First-principles data

- Co2Ag (I4/mcm): PET-OMat-S (machine-learned potential) (remark: without LO-TO splitting) highest zone-center phonon frequency 298 cm-1
- Ta4CrC5 (R-3m): WC (remark: doubtful: it includes the strain energy of another functional's geometry) formation energy -0.55 eV/atom
- ordered Sn0.5Ge0.5C7 (P-4m2), +0.5% (001) biaxial strain: PBE static dielectric constant 7.9
- rock-salt SrTe (Fm-3m): GW (G₀W₀@PBE) calculated band gap 2.83 eV; vs expt.: smallest direct gap = 3.6 eV (optical spectroscopy)
- wurtzite zinc(II) sulfide, -2% (0001) biaxial strain: PET-MAD-S 1.6 (machine-learned potential) energy relative to the unstrained cell 7.581 meV/atom, mean in-plane stress, positive in tension -3.188 GPa
- Cu4In7Sb (R3m): SevenNet-0 (machine-learned potential) shear modulus (Hill average) 10.42 GPa, Young's modulus (Hill average) 29.45 GPa, elastic constant C11 71.24 GPa, elastic constant C12 48.80 GPa, elastic constant C13 49.52 GPa, elastic constant C33 68.80 GPa
- LuRe6Sn6 (P6/mmm), +1.2% (0001) biaxial strain: PET-OMAD-S (machine-learned potential) volume 18.7 Å³/atom
- Cd2MnSeTe2 (Imm2): PBEsol (remark: doubtful: the gap is so narrow that the bands may be inverted) hole mass (harmonic mean over directions) 0.106 m_e
- ordered Na0.75Rb0.25F (Cmmm): PET-MAD-S 1.6 (machine-learned potential) lowest optical phonon at the zone centre (negative if imaginary) 57.89 cm⁻¹
- Au3TaSe2Te2 (Cmm2): PBEsol transverse speed of sound in a polycrystal 1.434 km/s, elastic Debye temperature 155.9 K
- PbSi4C4Sn (P3m1), +1.6% (0001) biaxial strain: rSCAN density of states within about 0.2 eV of the Fermi level 0.163 states/eV per atom
- CdCl2-type nickel dichloride, -2% (0001) biaxial strain: vdW-DF-C09 (remark: without LO-TO splitting) highest zone-center phonon frequency 275 cm-1
- PbBi2Te4 (I-4m2): PBE volume 37.2 Å³/atom
- Ti2NbRu3 (P4/mmm): r²SCAN formation energy -0.66 eV/atom
- MoSeS (molybdenum sulfoselenide) (C2/m), +2% (100) biaxial strain: rVV10 mean electron effective mass 0.66 m_e
- Li2SrTa2Se7 (I4/mmm): r²SCAN volume 23.3 Å³/atom
- In2ScAlAs4 (P3m1): PBEsol density 4.662 g/cm³, mean distance to the nearest neighbour 2.562 Å, lattice constant a 4.224 Å, lattice constant c 13.86 Å, mean distance from the Sc site to its 4 nearest neighbours 2.607 Å
- CoNi3Ge8 (P4/mmm): LDA volume 14.6 Å³/atom
- GaScN2 (P3m1): PBEsol formation energy -1.12 eV/atom
- GaB5N6 (P-62m), -0.8% biaxial strain in the (11-20) plane: r²SCAN+D3(BJ) calculated band gap 4.42 eV
- ordered CsCaCl2.5Br0.5 (Cmmm): PBEsol (remark: doubtful) hole mass (harmonic mean over directions) 1.661 m_e
- PtPd (Pm-3m): PBEsol density 16.82 g/cm³, mean distance to the nearest neighbour 2.684 Å, lattice constant a 3.099 Å, mean distance from the Pt site to its 8 nearest neighbours 2.684 Å
- TaAg3 (Pm-3m): PET-MAD-S 1.6 (machine-learned potential) (remark: without LO-TO splitting) highest zone-center phonon frequency 157 cm-1
- SnIn (Fd-3m): vdW-DF2 volume 34.3 Å³/atom